LaV2O6 (C2/m), +1.5% biaxial strain in the (010) plane / HSE06 / net magnetization: 0.11 Bohr magnetons per atom
In2CuCrS4 (Amm2) / PBEsol+SOC / net magnetization: 0.59 Bohr magnetons per atom
Zr2Fe2GeSb (I-42d), spins alternating (001) planes / LAK / net magnetization: 0.00 Bohr magnetons per atom
HfZrMoTiO8 (P222), -0.8% uniaxial strain along [010] / mTASK / net magnetization: 0.17 Bohr magnetons per atom
MnBi2O6 (P-31m) / HSEsol (remark: not the ground state) / net magnetization: 0.35 Bohr magnetons per atom
MnAg2Ga (P4/mmm) / r2SCAN / net magnetization: 0.00 Bohr magnetons per atom
half-Heusler NiMnSb, +0.75% biaxial strain in the (001) plane / PBEsol / net magnetization: 1.33 Bohr magnetons per atom [lab value: unstrained NiMnSb (C1_b half-Heusler, F-43m): saturation moment per atom 1.33 μB]
BiGa2FeO6 (R3), on the lattice of BiIn2FeO6 / r2SCAN+rVV10 / net magnetization: 0.50 Bohr magnetons per atom
Fe3Sn2 (R-3m), +3% biaxial strain in the (0001) plane / mBEEF / net magnetization: 1.40 Bohr magnetons per atom [lab value: unstrained Fe3Sn2 (R-3m): net moment 1.18 μB/atom (roughly, at 5 K)]
Zr2CrWTa4C8 (P-1), +1.5% biaxial strain in the (001) plane / r2SCAN / net magnetization: 0.14 Bohr magnetons per atom
CaMgV4O10 (Amm2) / r2SCAN+rVV10 / net magnetization: 0.25 Bohr magnetons per atom
KLiMnO2 (C2/m), spins alternating (010) planes / PBEsol+SOC / net magnetization: 0.00 Bohr magnetons per atom
CrMn2 (Fd-3m), on the lattice of WMn2 / WC / net magnetization: 0.00 Bohr magnetons per atom
MnFe5CoGe (P2/m), +3% biaxial strain in the (100) plane / r2SCAN / net magnetization: 2.26 Bohr magnetons per atom
VTe2 (P-3m1) / rVV10 / net magnetization: 0.39 Bohr magnetons per atom
ordered Hf1.5Ti0.5Fe (Amm2) / rMS-RPBEl / net magnetization: 0.18 Bohr magnetons per atom
AlCoAg14 (Cmmm) / PBEsol / net magnetization: 0.11 Bohr magnetons per atom
H4MnP3NS6 (R3) / PBEsol / net magnetization: 0.33 Bohr magnetons per atom
MoCo7 (P-6m2) / PBEsol / net magnetization: 0.84 Bohr magnetons per atom
KPrO2 (R-3m) / HSE06 / net magnetization: 0.50 Bohr magnetons per atom
Gd3FeIn (Pm-3m) / r2SCAN (remark: doubtful) / net magnetization: 4.22 Bohr magnetons per atom
Na4Cr3NiO8 (P2/m) / PBE+U / net magnetization: 0.62 Bohr magnetons per atom
Fe2Cu4InGa (P4/mmm), on the lattice of Fe2Rh4InGa / MGGAC / net magnetization: 0.77 Bohr magnetons per atom
Ir3Co (Imm2), spins parallel / OFR2 / net magnetization: 0.67 Bohr magnetons per atom
FeCoNi (Amm2), on the lattice of FePtNi / r2SCAN / net magnetization: 1.84 Bohr magnetons per atom [lab value: unstrained Fe0.3333Co0.3333Ni0.3333 (alloy, Fm-3m): saturation moment per atom 1.7 μB (5 K, SQUID magnetometry)]
NiMoF6 (R-3), +1.2% uniaxial strain along [0001] / M06-SX / net magnetization: 0.00 Bohr magnetons per atom
Mn2GeSe4 (I-42m), -2.4% uniaxial strain along [001], other dimensions held / r2SCAN (remark: doubtful: it relaxed to a cell whose proportions differ from the given one's by over 8%) / net magnetization: 0.00 Bohr magnetons per atom
InMn2Rh3 (P4/mmm) / PBEsol / net magnetization: 1.37 Bohr magnetons per atom
HfMnRhNi (F-43m) / LDA / net magnetization: 1.05 Bohr magnetons per atom
Ti2Ta2CoAl7 (Imm2) / r2SCAN / net magnetization: 0.10 Bohr magnetons per atom
RbCuMnTe2 (I-4m2), +2.4% uniaxial strain along [001] / mBJ / net magnetization: 1.00 Bohr magnetons per atom
MnPt (P4/mmm) / PBEsol / net magnetization: 0.00 Bohr magnetons per atom